| Compound | Symmetry | lab value | Functional | Volume [Å³/atom] |
|---|---|---|---|---|
| Zn3InSe3S | P4/mmm | - | LDA | 18.8 |
| HfTaTiRuO8 | P-1 | - | GGA-PBEsol | 11.3 |
| ordered CuTe0.5Se0.5 | P3m1 | - | GGA-PBEsol | 21.4 |
| ordered AlP0.5As0.5 | Cm | - | GGA-PBE | 22.2 |
| BeCo | Pm-3m | volume 8.85 Å³/atom (diffraction) | GGA-PBEsol | 8.4 |
| HfZr3Pt4Ge4 | P-43m | - | PET-OMat-S (machine-learned potential) | 19.8 |
| Cs4Sn3PbBr12 | Im-3m | - | PET-OMat-S+D3(BJ) (machine-learned potential) | 40.0 |
| LiBiI4 | Imma | - | GGA-PBEsol | 36.7 |
| CoNiSi4 | P4/mmm | - | GGA-PBEsol | 12.7 |
| Tl2Ga2SSe3 | P3m1 | - | PBE+D3(BJ) | 27.0 |
| cubic SrTiO3 | Pm-3m | volume 11.91 Å³/atom (diffraction) | LAK | 12.3 |
| ZnRh2O4 | Fd-3m | volume 11.12 Å³/atom (diffraction) | MACE-MPA-0 (machine-learned potential) | 11.6 |
| Sn2GeSi3N8 | Pm | - | GGA-PBE | 12.6 |
| ThRu2B2 | Fddd | - | GGA-PBEsol | 14.5 |
| ZrVSe4 | Pc | - | MACE-MPA-0 (machine-learned potential) | 21.7 |
| Mg5Zn3S6SeTe | Cm | - | GGA-PBE | 24.1 |
| Y2Re4SiGeC2 | Amm2 | - | r²SCAN | 15.8 |
| FeRu3Zn2Ge2 | I4mm | - | GGA-PBE | 13.7 |
| Li2ZnGe2O6 | P2 | - | GGA-PBE | 14.6 |
| In2AlAsSb2 | P3m1 | - | PET-OMAD-S (machine-learned potential) | 30.5 |
| Ba3Zn3As2TeO14 | P321 | - | GGA-PBE | 15.7 |
| ordered Hf0.75Zr0.25O2 | I-42m | - | GGA-PBEsol | 10.9 |
| MnCoNi6 | P4/mmm | - | GGA-PBE | 11.2 |
| Rh | Fm-3m | volume 13.75 Å³/atom (diffraction) | r²SCAN | 13.7 |
| Ta4Fe4BiSb3 | P-43m | - | r²SCAN | 17.5 |
| Cu2ZnSnSeS3 | P1 | - | rev-vdW-DF2 | 21.3 |
| TiN | P6_3/mmc | TiN (Fm-3m): volume 9.49 Å³/atom (diffraction) | GGA-PBEsol | 9.3 |
| YSeH | P-6m2 | - | PET-MAD-S 1.6 (machine-learned potential) | 16.7 |
| Ga2NP | Pmn2_1 | - | GGA-PBEsol | 15.3 |
| ordered Sn0.25Si0.75O2 | Immm | - | MACE-MPA-0+D3(BJ) (machine-learned potential) | 9.1 |
| Sr2HfZrO6 | P4/mcc | - | r²SCAN | 13.8 |
| Th8CdCu3 | P422 | - | r²SCAN | 26.5 |